Simulation summary

CdMgS2 in P-6m2 / HSE06@PBE / theoretical band gap: 2.11 eV
Ca2BiTaO6 in I4/m / HSE06@PBE / theoretical band gap: 3.62 eV
Ga2NP in P-3m1, no. 164, pressurized to 3 GPa / rVV10 / volume per atom: 17.0 Å3/atom
Sr2CaGa3Si3H3 in R3 / PBEsol / theoretical lowest direct bandgap: 0.843 eV
C1b MnPtSn / PBEsol / volume per atom: 19.1 Å3/atom; vs experiment: volume 20.47 Å³/atom (diffraction)
Ag-In compound Ag3In in P-3m1, no. 164, (0001) in-plane biaxial strain of +2.4%, no out-of-plane cell relaxation / r2SCAN (remark: doubtful) / ⟨v_F⟩: 11.83 10⁵ m/s
CsCl-type TiZn, -0.8% isotropic strain within the (001) plane / PBEsol / volume per atom: 14.8 Å3/atom
tantalum(V) oxide in Cmmm, no. 65, +1.5% strain applied along the [100] axis / PBE (remark: without LO-TO splitting) / ω_max(Γ): 829 cm^-1
Pt2Ge in P63/mmc, on the lattice of Ni2Ge / PBEsol / mean nearest-neighbor separation: 2.367 Å / mean radius of the first coordination shell around the platinum site: 2.561 Å
CaF2-type cobalt disilicide, uniaxial strain ∥ [111]: +1%, transverse dimensions constant / PBEsol / density of electronic states g(E) within roughly 0.2 eV on either side of the Fermi level: 0.341 states/eV per atom / ⟨v_F⟩: 7.530 10⁵ m/s / E(ε) − E(0): 1.286 meV per atom / uniaxial stress (tension positive): 3.230 GPa
Au3Sb (gold antimonide) in P-6m2, no. 187 / PBEsol / volume per atom: 19.2 Å3/atom
SnS2, sheet / HSE06 / ionization energy: 7.40 eV